Cd2SeTe (R3m) was studied in DFT-PBEsol (remark: without LO-TO splitting), where its maximum zone-center phonon frequency (no LO-TO splitting) equals 176 cm⁻¹.
MgZnSe2 (R-3m) was studied in DFT (LDA) (remark: without LO-TO splitting), where its maximum zone-center phonon frequency (no LO-TO splitting) equals 282 cm⁻¹.
HfN (hafnium(III) nitride) (P6_3/mmc) (-1.6% uniaxial strain along [0001]) was studied in DFT-r2SCAN (remark: without LO-TO splitting), where its maximum zone-center phonon frequency (no LO-TO splitting) equals 689 cm⁻¹.
HfTiV2O8 (C222) was studied in MACE-MPA-0 (machine-learned potential) (remark: without LO-TO splitting), where its maximum zone-center phonon frequency (no LO-TO splitting) equals 762 cm⁻¹.
Within DFT-PBE, Pb2TiHfO6 (P4/mmm) (remark: without LO-TO splitting) is found to have a maximum zone-center phonon frequency (no LO-TO splitting) of 767 cm⁻¹.
MoSSe (P-6m2) (at 3 GPa) was studied in PET-OMAD-S+D3(BJ) (machine-learned potential) (remark: without LO-TO splitting), where its maximum zone-center phonon frequency (no LO-TO splitting) equals 460 cm⁻¹. When MoSSe (Janus 2H-type monolayer, P3m1) is measured, the highest zone-centre phonon is 444 cm⁻¹ (monolayer, 10 K, Raman).
In5PAs4 (I-4) (+2% biaxial strain in the (001) plane) was studied in PBE+D3(BJ) (remark: without LO-TO splitting), where its maximum zone-center phonon frequency (no LO-TO splitting) equals 299 cm⁻¹.
Within PET-MAD-S 1.6 (machine-learned potential), orthorhombic platinum monosilicide (remark: without LO-TO splitting) is found to have a maximum zone-center phonon frequency (no LO-TO splitting) of 382 cm⁻¹.
Within GFN1-xTB (tight binding), an isolated sheet of Mo2SSe3 (remark: without LO-TO splitting) is found to have a maximum zone-center phonon frequency (no LO-TO splitting) of 356 cm⁻¹.
Within PET-OMAD-S (machine-learned potential), RbN3 (rubidium azide) (P4/mmm) (remark: without LO-TO splitting) is found to have a maximum zone-center phonon frequency (no LO-TO splitting) of 2132 cm⁻¹. Measurements on RbN3 (I4/mcm) find a highest zone-centre phonon of 2008 cm⁻¹ (infrared).
Within SevenNet-l3i5+D3(BJ) (machine-learned potential), SbGa3O6 (R3) (remark: without LO-TO splitting) is found to have a maximum zone-center phonon frequency (no LO-TO splitting) of 658 cm⁻¹.
Within GFN1-xTB (tight binding), wurtzite indium mononitride (P6_3mc) (+0.75% biaxial strain in the (0001) plane) (remark: without LO-TO splitting) is found to have a maximum zone-center phonon frequency (no LO-TO splitting) of 427 cm⁻¹. When InN (F-43m) is measured, the highest zone-centre phonon is 457 cm⁻¹ (film, Raman scattering).
TaW2B6 (P6/mmm) was studied in MACE-MPA-0 (machine-learned potential) (remark: without LO-TO splitting), where its maximum zone-center phonon frequency (no LO-TO splitting) equals 805 cm⁻¹.
HfZrO4 (Cmmm) was studied in DFT (LDA) (remark: without LO-TO splitting), where its maximum zone-center phonon frequency (no LO-TO splitting) equals 802 cm⁻¹.
An isolated sheet of FeS (iron monosulfide) was studied in PET-OMat-S (machine-learned potential) (remark: without LO-TO splitting), where its maximum zone-center phonon frequency (no LO-TO splitting) equals 407 cm⁻¹.
Within SevenNet-l3i5 (machine-learned potential), AgAlSTe (R3m) (remark: without LO-TO splitting) is found to have a maximum zone-center phonon frequency (no LO-TO splitting) of 288 cm⁻¹.
Within PET-MAD-S 1.6 (machine-learned potential), SrGeS3 (R3m) (remark: without LO-TO splitting) is found to have a maximum zone-center phonon frequency (no LO-TO splitting) of 304 cm⁻¹.
Sc2GeSiO7 (Cm) was studied in DFT-PBE (remark: without LO-TO splitting), where its maximum zone-center phonon frequency (no LO-TO splitting) equals 1053 cm⁻¹.
Ag3Cu3Al2 (R-3m) was studied in PET-OMat-S (machine-learned potential) (remark: without LO-TO splitting), where its maximum zone-center phonon frequency (no LO-TO splitting) equals 243 cm⁻¹.
Within DFT-PBEsol, SbBP2 (P3m1) (remark: without LO-TO splitting) is found to have a maximum zone-center phonon frequency (no LO-TO splitting) of 793 cm⁻¹.
Within GFN1-xTB (tight binding), Co3PdSi4 (R3) (remark: without LO-TO splitting) is found to have a maximum zone-center phonon frequency (no LO-TO splitting) of 380 cm⁻¹.
TiNbMo2 (Fm-3m) was studied in optB88-vdW (remark: without LO-TO splitting), where its maximum zone-center phonon frequency (no LO-TO splitting) equals 261 cm⁻¹.
Mg2ZnO3 (P-3m1) (-2% biaxial strain in the (0001) plane) was studied in DFT (LDA) (remark: without LO-TO splitting), where its maximum zone-center phonon frequency (no LO-TO splitting) equals 658 cm⁻¹.
WMoO6 (Pm) (-2.4% uniaxial strain along [010]) was studied in rVV10 (remark: without LO-TO splitting), where its maximum zone-center phonon frequency (no LO-TO splitting) equals 1003 cm⁻¹.